{"formula": "ordered LuMo₀.₅W₀.₅N₃", "sg": "R3", "xc": "DFT-LDA", "remark": "doubtful: it includes the strain energy of another functional's geometry", "ΔEf [eV/atom]": -1.22}
{"formula": "AlAu₅P", "sg": "P4/mmm", "xc": "PET-OMat-S (machine-learned potential)", "ΔEf [eV/atom]": -0.02}
{"formula": "GeSn₁₁", "sg": "P31m", "xc": "HSE06 hybrid DFT", "remark": "doubtful: it includes the strain energy of another functional's geometry", "ΔEf [eV/atom]": 0.03}
{"formula": "Au₂NiSn", "sg": "P4/mmm", "xc": "DFT (PBEsol)", "ΔEf [eV/atom]": 0.03}
{"formula": "Ta2V4FeIr", "sg": "Pm", "xc": "BLYP", "remark": "doubtful: it includes the strain energy of another functional's geometry", "ΔEf [eV/atom]": -0.22}
{"formula": "GaHf₄Mn", "sg": "P4/mcc", "xc": "HSE06 hybrid DFT", "ΔEf [eV/atom]": 0.07}
{"formula": "AgCl₄Cu₂", "sg": "P4̄2m", "xc": "r2SCAN-L", "remark": "doubtful: it includes the strain energy of another functional's geometry", "ΔEf [eV/atom]": -0.62}
{"formula": "InSbSe₂", "sg": "P4/mmm", "xc": "HSE06 hybrid DFT", "remark": "doubtful: it includes the strain energy of another functional's geometry", "ΔEf [eV/atom]": -0.22}
{"formula": "Fe4Co3NiB4", "sg": "Amm2", "xc": "PET-OMat-S (machine-learned potential)", "ΔEf [eV/atom]": -0.27}
{"formula": "Co₅MnP", "sg": "P4/mmm", "xc": "MACE-MPA-0 (machine-learned potential)", "ΔEf [eV/atom]": -0.14}
{"formula": "Te₄VW", "sg": "Cm", "xc": "DFT-LDA", "remark": "doubtful: it includes the strain energy of another functional's geometry", "ΔEf [eV/atom]": -0.15}
{"formula": "Cu₈W", "sg": "I4/mmm", "xc": "vdW-DF3-opt1", "remark": "doubtful: it includes the strain energy of another functional's geometry", "ΔEf [eV/atom]": 0.19}
{"formula": "HNiTe2", "sg": "Pmn21", "xc": "DFT-LDA", "remark": "doubtful: it includes the strain energy of another functional's geometry", "ΔEf [eV/atom]": -0.04}
{"formula": "AgIn2Br7", "sg": "R-3m", "xc": "vdW-DF-cx", "ΔEf [eV/atom]": -0.74}
{"formula": "As₃B₂Ga₂Sb", "sg": "P3m1", "xc": "rSCAN", "ΔEf [eV/atom]": 0.11}
{"formula": "Co₂FeSi", "sg": "P4/mmm", "xc": "SevenNet-0 (machine-learned potential)", "remark": "doubtful: it relaxed to a cell whose proportions differ from the given one's by over 8%", "ΔEf [eV/atom]": -0.33, "experiment": "Co2FeSi (Fm-3m): formation enthalpy -154 kJ/mol (powder, 298 K, high-temperature direct synthesis calorimetry)"}